Simulation summary

Compound; Space group; Case; Theory; Remark; Cell volume per atom [Å3/atom]; measured
GeBiSbS4; I-4m2; -; DFT (PBEsol); -; 23.4; -
cubic CdF2; -; -; DFT (PBE); -; 13.7; volume 13.03 Å³/atom (diffraction)
CaZn2N2; P2/m; -; PET-OMat-S (machine-learned potential); -; 13.9; -
Al2Zr2O7; C2/m; -; r2SCAN meta-GGA; -; 12.5; -
WSSe; P-6m2; -; PBE+D3(BJ); -; 18.6; -
GeZr2O6; C222; -; MACE-MPA-0 (machine-learned potential); -; 23.1; -
zinc-blende BP; -; -; SCAN; -; 11.6; volume 11.77 Å³/atom (diffraction)
MgZrO3; P4mm; -; PBE+D3(BJ); -; 14.2; -
K4PtNiH4; P4/mmm; -; DFT (PBEsol); -; 19.4; -
Ta2NbP3; P-6; -; PET-OMat-S (machine-learned potential); -; 18.0; -
CrS2; P-3m1; +0.8% biaxial strain in the (0001) plane; rev-vdW-DF2; -; 16.9; -
Mo2RhCoAl4; R-3m; at 12 GPa; DFT (PBE); -; 13.2; -
In5P2As3; R3m; -; GFN1-xTB (tight binding); -; 27.4; -
Al2GaN3; P3m1; -; r2SCAN meta-GGA; -; 10.7; -
Al7GaN4P4; Pm; at 2 GPa; DFT (PBEsol); -; 14.7; -
anatase TiO2; I4_1/amd; +1% biaxial strain in the (001) plane; GFN1-xTB (tight binding); -; 10.2; unstrained TiO2 (I41/amd): volume 11.17 Å³/atom (diffraction)
LaYGa2O6; R32; -; MACE-MPA-0 (machine-learned potential); -; 11.8; -
Ge2ZrTiO6; Pmm2; -; DFT (PBEsol); -; 13.0; -
HfZrTi2S8; Amm2; -; DFT (PBE); -; 19.5; -
GeTi3O8; P-4m2; -; PET-OMAD-S (machine-learned potential); -; 11.2; -
Ru2Cu5Al5; R3; +2% biaxial strain in the (0001) plane; PET-OMat-S (machine-learned potential); -; 13.9; -
NiMn; Amm2; at 5 GPa; rev-vdW-DF2; -; 10.6; NiMn (P4/mmm) at ambient pressure: volume 11.89 Å³/atom (diffraction)
Ni3Al; Fm-3m; -; DFT-LDA; -; 10.6; -
Pt2V2O7; Fd-3m; -; PBE+U; -; 10.6; -
AuSbS2; C2/m; -; PBE+D3; -; 21.4; -
ZrO2; P42/nmc; +3.6% biaxial strain in the (001) plane; rigid-ion Morse (force field); doubtful; 11.7; unstrained ZrO2 (P42/nmc): volume 11.16 Å³/atom (diffraction)
Co2Pt3Si10; I4/mmm; -; r2SCAN meta-GGA; -; 14.4; -
Ge3SiO8; C2/m; +0.75% uniaxial strain along [100]; PET-OMat-S+D3(BJ) (machine-learned potential); -; 9.2; -
Bi3Te2Se; P3m1; -1.5% uniaxial strain along [1-100]; DFT-LDA; -; 31.3; -
PdPtSe4O10; P-1; +0.8% uniaxial strain along [001]; rVV10; -; 14.9; -
HfTi3Si4; Pmc2_1; -; PET-OMAD-S (machine-learned potential); -; 15.1; -
SnGePb6; P-42m; -; r2SCAN meta-GGA; -; 38.5; -